Computed values

formula & symmetry & system & method & remark & result & experiment \\
\hline
VSi5C6 & P3m1 & spins ferromagnetic & DFT-r2SCAN & - & density of states within about 0.4 eV of the Fermi energy 0.105 states/eV per atom; electron spin polarization in an energy window around E$_F$ 72.19 %; maximum spin magnetic moment on a single atom 0.777 μB & - \\
Chevrel-phase NaMo$_6$Se$_8$ & - & (0001) plane strained biaxially by -2.4% & GFN1-xTB (tight binding) & - & density of states within about 0.4 eV of the Fermi energy 0.801 states/eV per atom; E$_{strain}$ 6.424 meV/atom; mean biaxial stress (tension positive) -2.569 GPa & - \\
WN & P6$_3$mc, #186 & - & DFT-r2SCAN & - & density of states within about 0.4 eV of the Fermi energy 0.372 states/eV per atom & - \\
Ba3Mo2O7 & I4/mmm & -2% biaxial strain in the (110) plane & DFT-PBE & - & density of states within about 0.4 eV of the Fermi energy 0.356 states/eV per atom & - \\
LiCo$_3$Fe$_3$Ge$_4$ & R3m, #160 & (11$\bar{2}$0) plane strained biaxially by +1% & DFT-PBE & - & density of states within about 0.4 eV of the Fermi energy 0.858 states/eV per atom; electron spin polarization in an energy window around E$_F$ -35.90 %; maximum spin magnetic moment on a single atom 1.936 μB; E$_{strain}$ 2.236 meV/atom; mean biaxial stress (tension positive) 2.794 GPa & - \\
Nb$_3$Co$_8$Al & R3m, #160 & - & DFT-PBEsol & - & density of states within about 0.4 eV of the Fermi energy 1.407 states/eV per atom; electron spin polarization in an energy window around E$_F$ -8.32 %; maximum spin magnetic moment on a single atom 0.244 μB & - \\
ordered WTaS$_{0.5}$Te$_{3.5}$ & Cm, #8 & - & DFT (LDA) & doubtful & density of states within about 0.4 eV of the Fermi energy 0.513 states/eV per atom & - \\
Ba2CuB2O6 & R-3m & at 12 GPa & DFT-PBE & - & density of states within about 0.4 eV of the Fermi energy 0.208 states/eV per atom; electron spin polarization in an energy window around E$_F$ -81.86 %; maximum spin magnetic moment on a single atom 0.664 μB & - \\
CaCeCuO$_4$ & Aem2, #39 & - & DFT-PBEsol & - & density of states within about 0.4 eV of the Fermi energy 0.361 states/eV per atom & - \\
WGe$_2$SiO$_8$ & Immm, #71 & - & DFT-PBE & - & density of states within about 0.4 eV of the Fermi energy 0.228 states/eV per atom & - \\
PdAu$_4$Cu$_3$Sn$_4$ & C2/m, #12 & under an applied pressure of 3 GPa & DFT-PBEsol & - & density of states within about 0.4 eV of the Fermi energy 0.327 states/eV per atom & - \\
CrNO$_4$ & Cmcm, #63 & - & DFT-PBEsol & - & density of states within about 0.4 eV of the Fermi energy 0.317 states/eV per atom; electron spin polarization in an energy window around E$_F$ 78.39 %; maximum spin magnetic moment on a single atom 1.158 μB & - \\
HfWN2 & P-6 & -1.5% biaxial strain in the (0001) plane & DFT-PBE & - & density of states within about 0.4 eV of the Fermi energy 0.153 states/eV per atom; E$_{strain}$ 10.38 meV/atom; mean biaxial stress (tension positive) -9.604 GPa & - \\
Nb$_8$C$_3$N$_5$ & Amm2, #38 & uniaxial ε_[010] = +2.25%, ε$_⊥$ = 0 & AM05 & - & density of states within about 0.4 eV of the Fermi energy 0.440 states/eV per atom & - \\
MnNiH4 & P4/mmm & - & optB86b-vdW & - & density of states within about 0.4 eV of the Fermi energy 0.353 states/eV per atom & - \\
MnFeNi$_2$ & P4/mmm, #123 & - & DFT-PBE & - & density of states within about 0.4 eV of the Fermi energy 0.876 states/eV per atom; maximum spin magnetic moment on a single atom 3.204 μB & - \\
HfZrNbN$_3$ & P$\bar{3}$m1, #164 & P$\bar{3}$m1 atomic arrangement with 33% mixed pairs & SCAN & - & density of states within about 0.4 eV of the Fermi energy 0.341 states/eV per atom & - \\
TaV$_2$WO$_8$ & Cmm2, #35 & - & RPBE & not the ground state & density of states within about 0.4 eV of the Fermi energy 0.339 states/eV per atom; electron spin polarization in an energy window around E$_F$ 33.42 %; maximum spin magnetic moment on a single atom 1.640 μB & - \\
IrCu$_3$Al$_8$ & C222, #21 & (001) plane strained biaxially by +2% & SCAN & - & density of states within about 0.4 eV of the Fermi energy 0.388 states/eV per atom & - \\
HfNi$_6$Ge$_3$Si$_3$ & P$\bar{6}$m2, #187 & (0001) plane strained biaxially by -2.25% & DFT-r2SCAN & - & density of states within about 0.4 eV of the Fermi energy 0.551 states/eV per atom & - \\
Fe$_5$B$_2$Si & I4/mcm, #140 & uniaxial strain ∥ [001]: -0.75% & AM05 & - & density of states within about 0.4 eV of the Fermi energy 0.905 states/eV per atom; electron spin polarization in an energy window around E$_F$ -41.97 %; maximum spin magnetic moment on a single atom 2.062 μB & - \\
Ta$_2$WC$_3$ & C2/m, #12 & (001) plane strained biaxially by -1% & DFT-PBEsol & - & density of states within about 0.4 eV of the Fermi energy 0.358 states/eV per atom; E$_{strain}$ 4.509 meV/atom; mean biaxial stress (tension positive) -6.777 GPa & - \\
Ti$_3$O$_5$ & C2/m, #12 & (100) plane strained biaxially by -1% & DFT-PBE & doubtful & density of states within about 0.4 eV of the Fermi energy 0.391 states/eV per atom & - \\
VNbO$_4$ & I$\bar{4}$m2, #119 & antiferromagnetic order between adjacent (001) planes & PBE+rVV10L & doubtful & density of states within about 0.4 eV of the Fermi energy 0.520 states/eV per atom & - \\
TaMoN$_2$ & P$\bar{6}$, #174 & - & PW91 & - & density of states within about 0.4 eV of the Fermi energy 0.524 states/eV per atom & - \\
Mo$_3$VS$_8$ & Pmm2, #25 & (010) plane strained biaxially by +0.5% & GFN1-xTB (tight binding) & doubtful: it relaxed to a cell whose proportions differ from the given one's by over 8% & density of states within about 0.4 eV of the Fermi energy 0.475 states/eV per atom; E$_{strain}$ 0.492 meV/atom; mean biaxial stress (tension positive) 0.779 GPa & - \\
TaRe3S4Te4 & R3m & - & DFT-PBEsol & - & density of states within about 0.4 eV of the Fermi energy 0.399 states/eV per atom & - \\
ZrTi4Nb3N8 & R3m & at 20 GPa & MS2 & - & density of states within about 0.4 eV of the Fermi energy 0.367 states/eV per atom & - \\
NbW$_3$Si$_8$ & Cmmm, #65 & - & DFT (LDA) & - & density of states within about 0.4 eV of the Fermi energy 0.238 states/eV per atom & - \\
beta-Co & - & magnetic ordering: ferromagnetic & DFT-r2SCAN & - & density of states within about 0.4 eV of the Fermi energy 0.746 states/eV per atom; electron spin polarization in an energy window around E$_F$ -66.74 %; maximum spin magnetic moment on a single atom 1.914 μB & Co (cubic close-packed (fcc), nanocrystalline, Fm-3m): ordered moment 1.8 μB (film, 21.6 nm, for Co, 300 K, SQUID magnetometry) \\
Mn$_2$AlB$_2$ MAB phase & Cmmm, #65 & magnetic ordering: ferromagnetic & DFT-PBE & - & density of states within about 0.4 eV of the Fermi energy 0.575 states/eV per atom; electron spin polarization in an energy window around E$_F$ 21.56 %; maximum spin magnetic moment on a single atom 0.413 μB & Mn2AlB2 (Cmmm): ordered moment 0.71 μB (for Mn, 1.6 K, neutron powder diffraction) \\
HfTaTi$_2$O$_8$ & Pmmm, #47 & +1% biaxial (001) strain at constant perpendicular cell length & DFT-r2SCAN & - & density of states within about 0.4 eV of the Fermi energy 0.362 states/eV per atom; electron spin polarization in an energy window around E$_F$ 57.67 %; maximum spin magnetic moment on a single atom 0.497 μB; E$_{strain}$ 3.960 meV/atom; mean biaxial stress (tension positive) 5.923 GPa & - \\